First-principles data

Within DFT (PBEsol), LuRuIn₅ (P4/mmm) (at the lattice parameters of LaRuIn₅) is found to have a calculated band gap of 0.00 eV.
V₂MoO₈ (Cmm2) (-0.75% [010] uniaxial strain) was studied in MACE-MPA-0 (machine-learned potential), where its volume equals 14.1 Å³/atom. Experimentally, unstrained V2MoO8 (Cmm2) has a volume of 13.18 Å³/atom (diffraction).
Li₇TaO₆ (R3) was studied in HSE06+BSE, where its binding energy of the lowest direct exciton equals 2.188 eV, its energy of the lowest bright exciton equals 4.447 eV and its refractive index at 589 nm with excitons equals 1.903.
Within rev-vdW-DF2, AgIrS₂ (P3̄m1) is found to have a mean electron mass of 0.25 m_e.
Pd₂AuSn (Fm3̄m) was studied in DFT-LDA, where its density of states within about 0.2 eV of the Fermi level equals 0.423 states/eV per atom and its mean Fermi velocity equals 8.797 10⁵ m/s.
Within r2SCAN meta-GGA, HfRu₂As₂ (I4/mmm) (at the lattice parameters of HfRu₂P₂) is found to have a lowest optical phonon at the zone centre (negative if imaginary) of 93.13 cm⁻¹.
α-silver aluminium oxide was studied in HSE06 hybrid DFT, where its calculated smallest direct gap equals 4.200 eV.
Within PET-OMat-S (machine-learned potential), Zr₂WC₂ (R3m) is found to have a volume of 14.0 Å³/atom.